Simulation summary

SrCuF₄ (I4/mcm) by r²SCAN -> shear modulus 28 GPa, Young's modulus 74 GPa
GaGeBr5 (P-1) by r²SCAN+D4 -> energy of formation -0.78 eV/atom
YHO (Pnma) by HSE06 -> calculated least direct gap 4.72 eV
Y₂Fe₉Si₈ (R-3m) by r²SCAN -> volume 13.3 Å³/atom
HfMoO₄(SeO₃) (P3) by r²SCAN -> volume 18.2 Å³/atom
Sr₂TiTaO₆ (P-1) by r²SCAN+U -> largest atomic moment 0.64 μB, magnetisation 0.00 T, lead of parallel spins over the best other order -15 meV per magnetic atom
ReCoSi (Cmcm) by r²SCAN -> shear modulus 167 GPa, Young's modulus 427 GPa
CsV₂F₆ (Imma) by r²SCAN+U -> density 4.00 g/cm³, states at Fermi level 0.181 per eV per atom
Na₃Ni₂SbO₆ (C2/m) by r²SCAN -> energy of formation -1.65 eV/atom
MgNi₂Si₂ (I4/mmm) by r²SCAN -> volume 13.8 Å³/atom
GaCrF6 (R-3) by r²SCAN+U -> net moment 0.38 μB/atom
K₂NaCuF₆ (Fm-3m) by PBE -> net moment 0.00 μB/atom
SrFeScO₄ (Pmn2₁) by r²SCAN+U+rVV10 -> volume 15.4 Å³/atom
Li₃Ni₂NbO₆ (C2/m) by r²SCAN+U -> density 5.00 g/cm³, energy above competing phases 20 meV/atom
LiBF₄ (Cmcm) by r²SCAN+rVV10 -> volume 9.7 Å³/atom; vs lab value: LiBF4 (P3121): volume 12.67 Å³/atom (200 K, diffraction)
LiCuMnS2 (Fdd2) by r²SCAN -> largest atomic moment 4.05 μB, magnetisation 0.00 T, lead of parallel spins over the best other order -123.6 meV per magnetic atom